{"formula": "tetragonal TaCo2Si2", "sg": "I4/mmm, No. 139", "xc": "r²SCAN", "ρ [g cm⁻³]": 9.461, "mean NN distance [Å]": 2.317, "a-axis lattice constant [Å]": 3.591, "c-axis length [Å]": 9.665, "mean bond length between the Ta site and its 16 nearest neighbours [Å]": 2.898}
{"formula": "alpha-sodium metathioantimonite", "case": "starting from the C2/c structure", "xc": "r²SCAN", "ρ [g cm⁻³]": 3.595, "mean NN distance [Å]": 2.571, "a-axis lattice constant [Å]": 8.253, "unit-cell parameter b [Å]": 8.283, "c-axis length [Å]": 6.856, "β (conventional cell) [degrees]": 124.6, "expt.": "a = 8.23, b = 8.25, c = 6.84 Å (on the paper's own axes); NaSbS2 (β, NaCl type, high-temperature modification, Fm-3m): density 3.6 g/cm³ (X-ray density)"}
{"formula": "orthorhombic FeTa5", "sg": "Cmmm, No. 65", "case": "AFM, alternating (110) planes", "xc": "r²SCAN", "ρ [g cm⁻³]": 15.74, "mean NN distance [Å]": 2.728}
{"formula": "orthorhombic ordered Mg0.25Cd0.5Zn0.25O", "sg": "Pmm2, No. 25", "xc": "rev-vdW-DF2", "ρ [g cm⁻³]": 6.067, "mean NN distance [Å]": 2.083, "a-axis lattice constant [Å]": 5.675, "unit-cell parameter b [Å]": 5.700, "c-axis length [Å]": 3.202, "mean bond length between the Cd site and its 4 nearest neighbours [Å]": 2.316}
{"formula": "orthorhombic ordered TiSTe0.5Se0.5", "sg": "Pmc21, No. 26", "xc": "r2SCAN+D3(BJ)", "ρ [g cm⁻³]": 4.566, "mean NN distance [Å]": 2.493, "a-axis lattice constant [Å]": 3.465, "unit-cell parameter b [Å]": 6.105, "c-axis length [Å]": 12.60, "mean bond length between the Ti site and its 6 nearest neighbours [Å]": 2.538}
{"formula": "LiSnCl3", "sg": "P1", "xc": "PBEsol", "ρ [g cm⁻³]": 2.809, "mean NN distance [Å]": 2.430, "a-axis lattice constant [Å]": 4.174, "unit-cell parameter b [Å]": 5.422, "c-axis length [Å]": 6.208, "mean bond length between the Li site and its 5 nearest neighbours [Å]": 2.517}
{"formula": "KIrS2", "sg": "P-3m1", "xc": "HSE06", "ρ [g cm⁻³]": 6.063, "mean NN distance [Å]": 2.590, "a-axis lattice constant [Å]": 3.672, "c-axis length [Å]": 6.930, "mean bond length between the K site and its 8 nearest neighbours [Å]": 3.232}
{"formula": "pyrochlore Mo2Y2O7", "case": "+1.6% strain applied along the [001] axis", "xc": "r²SCAN", "ρ [g cm⁻³]": 5.859, "mean NN distance [Å]": 2.083, "minimum first-shell distance around Y [Å]": 2.230, "longest Y–neighbour distance in the first coordination sphere [Å]": 2.479, "average lateral strain [%]": -0.456}
{"formula": "rhombohedral Lu2S3 (lutetium sesquisulfide)", "sg": "R-3m, No. 166", "xc": "HSE06+D3", "ρ [g cm⁻³]": 5.809, "mean NN distance [Å]": 2.625, "a-axis lattice constant [Å]": 3.902, "c-axis length [Å]": 29.02, "mean bond length between the Lu site and its 6 nearest neighbours [Å]": 2.715, "expt.": "Lu2S3 (rhombohedral, R-3c): density 6.26 g/cm³ (298 K)"}
{"formula": "cubic Mn7SrO12", "case": "(001)-plane biaxial strain: -3%", "xc": "r²SCAN", "ρ [g cm⁻³]": 5.605, "mean NN distance [Å]": 1.951, "minimum first-shell distance around Sr [Å]": 2.598, "longest Sr–neighbour distance in the first coordination sphere [Å]": 2.714, "relative change in the (001) interplanar spacing [%]": 3.102}
{"formula": "simple cubic arsenic", "xc": "PBEsol", "ρ [g cm⁻³]": 6.385, "mean NN distance [Å]": 2.691, "a-axis lattice constant [Å]": 2.691, "mean bond length between the As site and its 6 nearest neighbours [Å]": 2.691, "expt.": "As (grey, R-3m): density 5.73 g/cm³ (293 K)"}
{"formula": "tetragonal V4HfC4P", "sg": "I4/mmm, No. 139", "xc": "r²SCAN", "ρ [g cm⁻³]": 6.928, "mean NN distance [Å]": 2.021, "a-axis lattice constant [Å]": 3.208, "c-axis length [Å]": 21.48, "mean bond length between the V site and its 6 nearest neighbours [Å]": 2.214}
{"formula": "monoclinic BiSnY4S2", "sg": "P2/m, No. 10", "xc": "r²SCAN", "ρ [g cm⁻³]": 5.974, "mean NN distance [Å]": 2.912, "a-axis lattice constant [Å]": 7.241, "unit-cell parameter b [Å]": 4.183, "c-axis length [Å]": 7.275, "β (conventional cell) [degrees]": 109.5}
{"formula": "rhombohedral WTiCSi", "sg": "R3m, No. 160", "xc": "r²SCAN", "ρ [g cm⁻³]": 8.638, "mean NN distance [Å]": 2.244, "a-axis lattice constant [Å]": 3.074, "c-axis length [Å]": 19.16, "mean bond length between the Ti site and its 3 nearest neighbours [Å]": 2.099}
{"formula": "triclinic C6H28N6S6Pb2", "sg": "P-1, No. 2", "xc": "PBEsol", "ρ [g cm⁻³]": 2.449, "mean NN distance [Å]": 1.285, "a-axis lattice constant [Å]": 8.953, "unit-cell parameter b [Å]": 10.69, "c-axis length [Å]": 12.17, "mean bond length between the Pb site and its 4 nearest neighbours [Å]": 2.505}
{"formula": "Ca2ZnSi", "sg": "Fm-3m", "xc": "PBEsol", "ρ [g cm⁻³]": 3.176, "mean NN distance [Å]": 3.089, "a-axis lattice constant [Å]": 7.134, "mean bond length between the Si site and its 8 nearest neighbours [Å]": 3.089}
{"formula": "orthorhombic GaTlLi2Se4", "sg": "Aem2, No. 39", "xc": "PBEsol", "ρ [g cm⁻³]": 5.015, "mean NN distance [Å]": 2.443, "a-axis lattice constant [Å]": 8.367, "unit-cell parameter b [Å]": 8.467, "c-axis length [Å]": 11.29}
{"formula": "monoclinic NiRhSi3Ge", "sg": "Cm, No. 8", "xc": "r²SCAN", "ρ [g cm⁻³]": 6.082, "mean NN distance [Å]": 2.366}
{"formula": "tetragonal VBSbO", "sg": "P4/nmm, No. 129", "xc": "r²SCAN", "ρ [g cm⁻³]": 5.118, "mean NN distance [Å]": 2.189, "a-axis lattice constant [Å]": 3.684, "c-axis length [Å]": 9.538, "mean bond length between the Sb site and its 4 nearest neighbours [Å]": 2.361}
{"formula": "Na2LiCu3C6", "sg": "R32", "xc": "HSE06", "ρ [g cm⁻³]": 2.291, "mean NN distance [Å]": 1.713, "a-axis lattice constant [Å]": 7.311, "c-axis length [Å]": 14.83, "mean bond length between the Cu site and its 2 nearest neighbours [Å]": 1.859}
{"formula": "tetragonal MoBO4", "sg": "I-4, No. 82", "xc": "r²SCAN", "ρ [g cm⁻³]": 3.346, "mean NN distance [Å]": 1.530, "a-axis lattice constant [Å]": 4.681, "c-axis length [Å]": 7.736, "mean bond length between the Mo site and its 4 nearest neighbours [Å]": 1.831}
{"formula": "trigonal Sn2NiAuCu", "sg": "P3m1, No. 156", "xc": "PBEsol", "ρ [g cm⁻³]": 10.65, "mean NN distance [Å]": 2.563, "a-axis lattice constant [Å]": 4.371, "c-axis length [Å]": 5.247, "mean bond length between the Ni site and its 11 nearest neighbours [Å]": 2.721}
{"formula": "Ge2SnO4", "sg": "C2/m", "xc": "r²SCAN", "ρ [g cm⁻³]": 5.429, "mean NN distance [Å]": 1.951, "a-axis lattice constant [Å]": 14.22, "unit-cell parameter b [Å]": 3.154, "c-axis length [Å]": 4.641, "β (conventional cell) [degrees]": 105.6}
{"formula": "Fe6PtNi", "sg": "P4/mmm", "case": "P4/mmm order with 67% unlike pairs", "xc": "PBEsol", "ρ [g cm⁻³]": 10.34, "mean NN distance [Å]": 2.457}